Simulation summary

With LDA, we obtain for C15 ZrZn2 (P = 2 GPa) a mean atomic volume of 15.2 Å3/atom. When ZrZn2 (Fd-3m) at ambient pressure is measured, the volume is 16.86 Å³/atom (diffraction).

With SevenNet-0 (machine-learned potential), we obtain for GeSi2N4 (space group Pm) a mean atomic volume of 11.3 Å3/atom.

Calculations on Ga2SeS (space group P-6m2) (at 2 GPa) with LDA yield a mean atomic volume of 20.9 Å3/atom.

With PBEsol, we obtain for BaN2 (space group C2/c) a mean atomic volume of 17.8 Å3/atom. Experimentally, it has a volume of 18.39 Å³/atom (295 K, diffraction).

With AM05, we obtain for SrAu5 (space group P6/mmm) a mean atomic volume of 21.1 Å3/atom. As measured, it has a volume of 21.10 Å³/atom (diffraction).

With PBE, we obtain for rhombohedral perovskite BiAlO3 (+1% isotropic strain within the (0001) plane) a mean atomic volume of 11.7 Å3/atom.

With PET-OMAD-S (machine-learned potential), we obtain for ferroelectric lithium niobate (space group R3c) (+2.4% isotropic strain within the (10-10) plane) a mean atomic volume of 10.9 Å3/atom. In the lab, unstrained LiNbO3 (R3c) shows a volume of 10.62 Å³/atom (293 K, diffraction).

With SevenNet-0 (machine-learned potential), we obtain for magnesium hafnate (space group P4mm) a mean atomic volume of 14.0 Å3/atom.

With rSCAN, we obtain for cubic STO (P = 5 GPa) a mean atomic volume of 11.6 Å3/atom. As measured, SrTiO3 (Pm-3m) at ambient pressure has a volume of 11.91 Å³/atom (diffraction).

With LDA, we obtain for CoAgO4 (space group Amm2) a mean atomic volume of 9.7 Å3/atom.

Calculations on Fe2Ni (space group I4/mmm) (initial space group I4/mmm) with MEAM (force field) yield a mean atomic volume of 11.6 Å3/atom.

Calculations on YSc2AlN4 (space group P4/mmm) with r²SCAN yield a mean atomic volume of 11.7 Å3/atom.

With r²SCAN, we obtain for Sc2TiAlO6 (space group P4/mmm) a mean atomic volume of 10.3 Å3/atom.

Calculations on SnPdSe4 (space group P2/m) with rev-vdW-DF2 yield a mean atomic volume of 22.5 Å3/atom.

Calculations on rutile iron(II) fluoride with r²SCAN yield a mean atomic volume of 12.0 Å3/atom. Experiment gives FeF2 (P42/mnm) a volume of 12.17 Å³/atom (diffraction).

With CHGNet 0.3.0 (machine-learned potential), we obtain for palladium a mean atomic volume of 15.4 Å3/atom. As measured, Pd (Fm-3m) has a volume of 14.75 Å³/atom (diffraction).

With PBEsol, we obtain for Ag2In2SeTe3 (space group C2) (-1.2% biaxial strain in the (001) plane) a mean atomic volume of 31.0 Å3/atom.

Calculations on NdPt2Si2 (space group I4/mmm) with PET-OMat-S (machine-learned potential) yield a mean atomic volume of 17.9 Å3/atom.

Calculations on fluorite magnesium fluoride (space group Fm-3m) with LDA yield a mean atomic volume of 9.5 Å3/atom. In the lab, MgF2 (P42/mnm) shows a volume of 10.88 Å³/atom (diffraction).

With r²SCAN, we obtain for fluorite CdF2 (space group Fm-3m) (at 1.5 GPa) a mean atomic volume of 13.0 Å3/atom. As measured, CdF2 (Fm-3m) at ambient pressure has a volume of 13.03 Å³/atom (diffraction).

With EAM (force field), we obtain for ordered W0.5Mo0.5 (space group Ama2) (+3.6% isotropic strain within the (010) plane) a mean atomic volume of 17.2 Å3/atom.

Calculations on ordered NiGe0.5Si0.5 (space group P21) (-1.6% isotropic strain within the (001) plane) with PET-OMat-S (machine-learned potential) yield a mean atomic volume of 12.3 Å3/atom.

Calculations on lutetium tantalate (space group P-4m2) with r²SCAN yield a mean atomic volume of 11.2 Å3/atom. In experiments on LuTaO4 (P2/c), the volume is 11.92 Å³/atom (diffraction).

With PBE, we obtain for Ba2TiSnO6 (space group P4/mmm) a mean atomic volume of 13.8 Å3/atom.

Calculations on MnP-type platinum monogermanide (space group Pnma) (+0.75% isotropic strain within the (001) plane) with LDA yield a mean atomic volume of 15.9 Å3/atom. Experiment gives unstrained PtGe (Pnma) a volume of 16.08 Å³/atom (diffraction).

With MACE-MPA-0 (machine-learned potential), we obtain for CuFe (space group P-6m2) (-2% isotropic strain within the (10-10) plane) a mean atomic volume of 11.7 Å3/atom.

With PBE, we obtain for Cd2HgS2Se (space group P3m1) (-0.8% isotropic strain within the (0001) plane) a mean atomic volume of 27.2 Å3/atom.

With SevenNet-l3i5 (machine-learned potential), we obtain for Hf2Nb2TaC5 (space group R3m) a mean atomic volume of 11.8 Å3/atom.

Calculations on GaB3P4 (space group Amm2) (ordered, space group Ima2) with PBEsol yield a mean atomic volume of 13.6 Å3/atom.

With PBE, we obtain for AuAgGa2 (space group Fm-3m) (P = 6 GPa) a mean atomic volume of 16.9 Å3/atom.

With r²SCAN, we obtain for TaP (space group P-6m2) (-1.5% biaxial strain in the (11-20) plane) a mean atomic volume of 15.5 Å3/atom.

With PBEsol, we obtain for HfZrSi2O8 (space group C2/m) a mean atomic volume of 13.1 Å3/atom.